{"formula": "rock-salt EuS", "sg": "Fm-3m", "xc": "GGA-PBE", "enthalpy of formation [eV per atom]": -2.2, "experimental value": "formation enthalpy = -2.342 eV/atom (cubic, 298 K)"}
{"formula": "NaCl-type SrTe", "xc": "SCAN", "enthalpy of formation [eV per atom]": -1.9}
{"formula": "CrBr3", "sg": "R-3", "xc": "optB86b-vdW", "enthalpy of formation [eV per atom]": -0.8, "experimental value": "formation enthalpy = -432.6 kJ/mol (298.15 K)"}
{"formula": "stibnite Sb2S3", "sg": "Pnma", "xc": "revPBE+D3", "enthalpy of formation [eV per atom]": -0.4, "experimental value": "formation enthalpy = -0.312 eV/atom (298 K)"}
{"formula": "B1 PbTe", "xc": "B3LYP", "enthalpy of formation [eV per atom]": -0.5, "experimental value": "formation enthalpy = -73.2 kJ/mol (B1, 298 K)"}
{"formula": "Cu2CoSnS4", "sg": "I-42m", "xc": "optB86b-vdW", "enthalpy of formation [eV per atom]": -0.3}
{"formula": "cubic Laves phase ScCo2", "xc": "GGA-PBE", "enthalpy of formation [eV per atom]": -0.4, "experimental value": "formation enthalpy = -97.5 kJ/mol (give or take 0.022, by direct synthesis calorimetry)"}
{"formula": "AlBr3", "sg": "P21/c", "xc": "GGA-PBEsol", "remark": "it relaxed far from the starting structure", "enthalpy of formation [eV per atom]": -1.1, "experimental value": "formation enthalpy = -526.2 kJ/mol (298 K)"}
{"formula": "C15 NbCr2", "sg": "Fd-3m", "xc": "B3LYP", "enthalpy of formation [eV per atom]": 0.5, "experimental value": "formation enthalpy = -5 kcal/mol (298 K)"}
{"formula": "Ba2GaSe4", "sg": "P21/c", "xc": "r²SCAN+rVV10", "enthalpy of formation [eV per atom]": -1.7}
{"formula": "C40 NbSi2", "sg": "P6222", "xc": "OFR2", "enthalpy of formation [eV per atom]": -0.5, "experimental value": "formation enthalpy = -161.1 kJ/mol (powder, 298 K, direct synthesis calorimetry)"}
{"formula": "KY(TeO3)2", "sg": "Pnma", "xc": "r²SCANh", "enthalpy of formation [eV per atom]": -2.0}
{"formula": "B2 YCu", "xc": "GGA-PBE", "enthalpy of formation [eV per atom]": -0.3, "experimental value": "formation enthalpy = -39 kJ/mol"}
{"formula": "millerite (NiS)", "sg": "R3m", "xc": "revPBE+D3", "remark": "D3 may have made this false", "enthalpy of formation [eV per atom]": -0.5, "experimental value": "formation enthalpy = -82 kJ/mol (millerite, 298.15 K)"}
{"formula": "TlPbI3", "sg": "Cmcm", "xc": "MS2", "enthalpy of formation [eV per atom]": -0.6}
{"formula": "Ba5(BO3)3F", "sg": "Pnma", "xc": "r²SCAN", "enthalpy of formation [eV per atom]": -3.1}